First-principles data

Within DFT (r2SCAN), InFeB2O6 [R-3] (-1% uniaxial strain along [11-20]) (remark: not the ground state) is found to have a theoretical electronic band gap of 1.67 eV.
Within hybrid DFT (HSE06), Cu5Mg [R32] is found to have a theoretical electronic band gap of 0.00 eV.
Sc2PN [P4/mmm] was studied in HSE12, where its theoretical electronic band gap equals 0.00 eV.
Within hybrid DFT (HSE06), AlBN2 [Cm] (-0.5% biaxial strain in the (010) plane) is found to have a theoretical electronic band gap of 3.64 eV.
VSn2S2Se4 [P3m1] (fixed TaSn2S2Se4 cell) was studied in hybrid DFT (HSE06), where its theoretical electronic band gap equals 0.00 eV.
Within DD-r2SCANH, alumina [R3m] (fixed Ga2O3 cell) is found to have a theoretical electronic band gap of 6.62 eV. When unstrained Al2O3 (phase not stated) is measured, the band gap is 8.7 eV.
delafossite AgAlO2 [R-3m] (-0.5% biaxial strain in the (0001) plane) was studied in hybrid DFT (HSE06), where its theoretical electronic band gap equals 2.82 eV. In the lab, unstrained AgAlO2 (3-layer polytype, R-3m) shows a band gap of 3.2 eV (powder, diffuse reflectance).
Within hybrid DFT (HSE06), ScCu2 [P6/mmm] is found to have a theoretical electronic band gap of 0.00 eV.
Within hybrid DFT (HSE06), SrCa2SSe2 [Immm] (-1.2% biaxial strain in the (001) plane) is found to have a theoretical electronic band gap of 2.94 eV.
LaNiZnGa [R3m] was studied in DFT (LDA), where its theoretical electronic band gap equals 0.00 eV.
Within revPBE0, Cd2SnGeP4 [I-4] is found to have a theoretical electronic band gap of 2.08 eV.
Within RS-DDH, CsCu2BiCl6 [R-3] (-3% uniaxial strain along [0001]) is found to have a theoretical electronic band gap of 4.50 eV.
Within r2SCAN50+SOC, SrAsPN4 [Cc] is found to have a theoretical electronic band gap of 7.42 eV.
Within DD-r2SCANH, Hf3GeO8 [C2/m] is found to have a theoretical electronic band gap of 5.00 eV.
Within hybrid DFT (HSE06), ZnSc2SeTe3 [P1] is found to have a theoretical electronic band gap of 2.07 eV.
Ru2Al3 [I4/mmm] (+3.38% shear, axes [100] and [001]) was studied in v2-sregTM, where its theoretical electronic band gap equals 0.00 eV.
Within DFT (PBEsol), SrSn4Se5 [Immm] (remark: doubtful: the gap is so narrow that the bands may be crossed or inverted) is found to have a theoretical electronic band gap of 0.05 eV.
Ba2SrCdS4 [Cmmm] was studied in r2SCAN+rVV10, where its theoretical electronic band gap equals 1.72 eV.
Within DD-r2SCANH, AlB2N3 [P6_3mc] is found to have a theoretical electronic band gap of 6.01 eV.
CdHgZn2Te3Se [Cm] was studied in DFT (PBEsol) (remark: doubtful: the gap is so narrow that the bands may be crossed or inverted), where its theoretical electronic band gap equals 0.12 eV.
Within AM05, ZnCd4S2Se3 [R3m] is found to have a theoretical electronic band gap of 0.51 eV.
Within hybrid DFT (HSE06), In2AlP2Sb [P-3m1] is found to have a theoretical electronic band gap of 0.00 eV.
yavapaiite-type SrGeP2O8 [C2/m] was studied in CAM-B3LYP, where its theoretical electronic band gap equals 9.75 eV.
Mo3Al2GaSb3 [Fmm2] was studied in hybrid DFT (HSE06), where its theoretical electronic band gap equals 0.00 eV.
Within HSE03, RbLi2ScP2 [P-3m1] is found to have a theoretical electronic band gap of 1.44 eV.
Within GLLB-SC, PbZn3SSe3 [Pmm2] is found to have a theoretical electronic band gap of 1.40 eV.
Within hybrid DFT (HSE06), Lu2BiAsO8 [C2] ((001) plane strained biaxially by -1.2%) is found to have a theoretical electronic band gap of 3.16 eV.
Within HISS+SOC, OsOI2 [Immm] is found to have a theoretical electronic band gap of 0.00 eV.
Ta10NiIr [P-1] was studied in DFT (r2SCAN), where its theoretical electronic band gap equals 0.00 eV.
Within HISS, Ga7P2As3Sb2 [R3m] is found to have a theoretical electronic band gap of 0.60 eV.
Sr2HfO4 [Pbam] (+3% biaxial strain in the (001) plane, other dimensions held) was studied in r2SCAN+D3(BJ)-ATM, where its theoretical electronic band gap equals 3.91 eV.
CuAl7 [Fm-3m] (on the lattice of AgAl7) was studied in DFT (LDA), where its theoretical electronic band gap equals 0.00 eV.